DFT results

trigonal SrRa3Si2O8 (space group P-3m1)
functional: r2SCAN
bulk modulus K: 81 GPa

rhombohedral RuCa3O6 (space group R-3)
functional: r2SCAN
bulk modulus K: 115 GPa

rhombohedral Mn4KF12 (space group R-3)
functional: r²SCAN+U
bulk modulus K: 61 GPa

tetragonal CoSr2N (space group I4/mcm)
functional: PBEsol
bulk modulus K: 59 GPa

NbMo2Mn2C (space group P41212)
functional: r2SCAN
bulk modulus K: 196 GPa

Al2S3 (space group I-42d)
functional: r2SCAN
bulk modulus K: 4 GPa

CaIrAl2 (space group Cmcm)
functional: r2SCAN
bulk modulus K: 63 GPa

tetragonal PdCo4 (space group I4/m)
functional: r²SCAN+rVV10
bulk modulus K: 209 GPa

orthorhombic Zn3Hf (space group Cmcm)
functional: r2SCAN
bulk modulus K: 121 GPa

triclinic Mn2N3H5 (space group P-1)
functional: r²SCAN+rVV10
bulk modulus K: 43 GPa

tetragonal Pd4Co12N3 (space group I4/mmm)
functional: r2SCAN
bulk modulus K: 208 GPa

orthorhombic TiZrAs2Te2 (space group Pmmm)
functional: r²SCAN+rVV10
bulk modulus K: 82 GPa

tetragonal GaCo8Mn8Ti15 (space group I4mm)
functional: r2SCAN
bulk modulus K: 169 GPa

tetragonal GaCa2PN4 (space group I-4)
functional: r2SCAN
bulk modulus K: 135 GPa

orthorhombic OsFeY (space group Cmcm)
functional: r2SCAN
bulk modulus K: 147 GPa

L12 ZrRh3 (space group Pm-3m)
functional: r2SCAN
bulk modulus K: 230 GPa

Ga2SbP (space group I-42d)
functional: r2SCAN
bulk modulus K: 68 GPa

tetragonal Al3Rh2Fe (space group P4/mmm)
functional: r2SCAN
bulk modulus K: 161 GPa

monoclinic Mn4Ti5 (space group C2/m)
functional: r2SCAN
bulk modulus K: 102 GPa

tetragonal Ti5Si3 (space group I4/mcm)
functional: r2SCAN
bulk modulus K: 141 GPa
expt.: Ti5Si3 (P63/mcm): bulk modulus 140 GPa (single crystal, Hill average of elastic constants measured by resonance)

rhombohedral Re2WCN (space group R3m)
functional: r2SCAN
bulk modulus K: 413 GPa

tetragonal RuB4 (space group P42/nmc)
functional: r2SCAN
bulk modulus K: 316 GPa

monoclinic Mo3Bi2O12 (space group P21/c)
functional: r²SCAN+rVV10
bulk modulus K: 65 GPa

trigonal Mo4MnCoNiB7N7Se2S6Cl6 (space group P-3)
functional: r²SCAN+rVV10
bulk modulus K: 61 GPa